Calculated properties

Crystal  Space group  Case  Method  Remark  Calculated smallest direct gap [eV]  experimental value
trigonal PbZnNCl  P3m1  +3% (0001) biaxial strain, out-of-plane dimension fixed  rev-vdW-DF2  -  1.744  -
platinum diselenide  -  sheet, +1.2% equibiaxial in-plane strain  HSE  -  1.951  -
triclinic Li₂BiAsF₁₂  P1̄  +1% uniaxial deformation along [001]  HSE06@PBE  -  4.901  -
tetragonal germanium oxide  -  -  LDA (VWN)  doubtful: the result may owe much to the strain of another method's geometry  1.069  band gap 4.6 eV (rutile, single crystal, spectroscopic ellipsometry)
rhombohedral GaBAs₂  R3m  -  HSE06@PBE  -  0.997  -
ZrPtS4  P2/c  -  HSE06@PBE  -  1.586  -
orthorhombic ordered Si₀.₅Ge₀.₅  Pmma  -  GW (G₀W₀@PBE)  -  1.061  -
tetragonal lithium indium oxide  -  -  GGA-PBEsol  -  2.538  -
monoclinic ordered Ge₀.₂₅Si₀.₇₅O₂  C2  -1% uniaxial deformation along [010]  HSE06@PBE  -  6.748  -
rhombohedral Tl₃SbO₃  R3m  -  HSE  -  2.244  -
tetragonal aluminum orthophosphate  I4̄  -  HSE  -  7.593  -
hexagonal silicon carbide  P6̄m2  +2.4% (0001) biaxial strain  r2SCAN+rVV10  -  1.990  unstrained SiC (cubic, F-43m): smallest direct gap 6.0 eV (300 K)
rhombohedral BaHgO₂  R3̄m  -  HSE06@PBE  -  4.208  -
CdZn2SSe2  P3m1  -  DFT-LDA  -  1.252  -
CaCH2O3Cl  C2/m  -1% biaxial strain in the (001) plane  HSE06@PBE  -  5.254  -
trigonal ordered Ga₀.₅Sc₀.₅N  P3m1  -  GW (G₀W₀@PBE)  -  3.204  -
CuAu-ordered Ga2PAs  P-4m2  -  GW (G₀W₀@LDA)  -  1.299  GaP0.5As0.5 (alloy, F-43m): smallest direct gap 2.04 eV (polycrystal, 1e+17 carriers per cm³, 300 K, electroreflectance)
tetragonal SnSi₂Ge₃  I4̄m2  +2% (001) biaxial strain  HSE  -  0.603  -
2H-WSe2  P63/mmc  +1.2% biaxial strain in the (0001) plane  r2SCAN+rVV10  -  1.455  WSe2 (P63/mmc): smallest direct gap 1.69 eV (as the energy of the A exciton, extrapolated to 0 K, by reflectance contrast spectroscopy, on a flake 20 nm thick)
SnSe2  -  sheet, +1% biaxial strain in its plane  HSE06@PBE  -  1.738  -
Pb2ZrTiO6  P4mm  -  GGA-PBE  -  2.904  -
rhombohedral LaYAl₂O₆  R32  +1% (0001) biaxial strain, out-of-plane dimension fixed  HSE06@PBE  -  6.758  -
Sn2SSe  Pmn21  -  HSE06@PBE  -  1.187  -
trigonal MgCd₂Se₂Te  P3m1  -  HSE06@PBE  -  1.390  -
monoclinic NaOH  P21/m  +2% biaxial strain in the (001) plane  GW (G₀W₀@PBE)  -  5.818  -
monoclinic Pb₂P₂S₇  C2  -1% uniaxial deformation along [001]  HSE06@PBE  -  2.745  -
tetragonal ordered LiTa₀.₅Nb₀.₅O₃  P4/m  -  r²SCAN  -  2.833  -
Al2PAs  P3m1  +3% uniaxial strain along [0001]  HSE06@PBE  -  2.877  -
Sn2Ge2SeTe3  Cm  -  GGA-PBE  -  0.451  -
monoclinic ordered In₀.₅Al₀.₁₂₅Ga₀.₃₇₅P₀.₇₅As₀.₂₅  Pm  -0.8% (001) biaxial strain  GGA-PBEsol  -  0.210  -
trigonal InAl₅N₆  P3m1  -1.6% (0001) biaxial strain  HSE06@PBE  -  2.623  -
t-zirconium oxide  -  +2% (110) biaxial strain, out-of-plane dimension fixed  GGA-PBEsol  -  3.995  ZrO2 (tetragonal, P42/nmc): smallest direct gap 5.87 eV (film, nanostructure, 5 nm layers in Al2O3 nanolaminate, Al2O3 absorption subtracted, optical transmission and reflection)